DFT results

1. monoclinic BaPb₃Se₆Sr₂ (C2/m): HSE06 calculated bandgap energy 2.2 eV
2. 2H delafossite copper aluminum oxide, -2.4% biaxial strain in the (11-20) plane: r2SCANh calculated bandgap energy 3.4 eV
3. tetragonal HfInTiZn (P4mm), +2.4% biaxial strain in the (001) plane: PBEsol+DMFT calculated bandgap energy 0.0 eV
4. YSc3Zn4 (P4/mmm): r2SCAN+rVV10 calculated bandgap energy 0.0 eV
5. tetragonal CaN₂SrZn (I4mm): PBE0 calculated bandgap energy 2.3 eV
6. LaYO3 (P-3m1), -1% uniaxial strain along [0001]: HSE06 calculated bandgap energy 5.5 eV
7. Pb4Cd2Se3Te3 (Cm): r²SCAN calculated bandgap energy 0.6 eV
8. monoclinic As₂Bi₆La₃Sb (C2/m), -1% biaxial strain in the (010) plane: LDA calculated bandgap energy 0.0 eV
9. rhombohedral As₂Ca₄HI (R3̄m): HISS calculated bandgap energy 2.5 eV
10. tetragonal CuLa₂LiO₂Se₂ (P4̄m2): DD-PBE0 calculated bandgap energy 3.2 eV
11. trigonal Cd₂HgMg₃Te₆ (P3m1): HSE06 calculated bandgap energy 1.4 eV
12. La3LuO6 (P3m1): DD-RSH-CAM calculated bandgap energy 6.6 eV
13. D019 Fe₃Sn, +5.4% shear strain between [11-20] and [0001]: AM05 calculated bandgap energy 0.0 eV
14. ZnCd4SeTe4 (Imm2): r2SCAN0 calculated bandgap energy 2.4 eV
15. As4Se3 (R-3m): HSE06+D3(BJ) calculated bandgap energy 0.0 eV
16. cubic AlCu₄Ti (F4̄3m): HSE06 calculated bandgap energy 0.0 eV
17. Mg5ZnO6 (P-4m2), at 1.5 GPa: GGA-PBEsol calculated bandgap energy 2.4 eV
18. OsOCl2 (Immm): LDA calculated bandgap energy 0.0 eV
19. trigonal BaLi₂O₂ (P3̄m1): vdW-DF-cx calculated bandgap energy 3.2 eV
20. rhombohedral ordered TiS₁.₇₅Te₀.₂₅ (R3m): HSE06 calculated bandgap energy 0.4 eV
21. orthorhombic Al₅Sb₃Se₃ (Pmm2): HSE06 calculated bandgap energy 1.5 eV
22. rocksalt barium oxide, +2.4% biaxial strain in the (001) plane, other dimensions held: r²SCAN calculated bandgap energy 2.4 eV; vs experiment: unstrained BaO (cubic, Fm-3m): band gap 3.8 eV (300 K)
23. NaAgS (Cmme): rev-vdW-DF2 calculated bandgap energy 2.1 eV
24. orthorhombic La₄O₄Se₃ (Amm2), -0.8% biaxial strain in the (010) plane: GGA-PBEsol calculated bandgap energy 1.1 eV; vs experiment: unstrained La4O4Se3 (Amm2): band gap 1.89 eV (diffuse reflectance)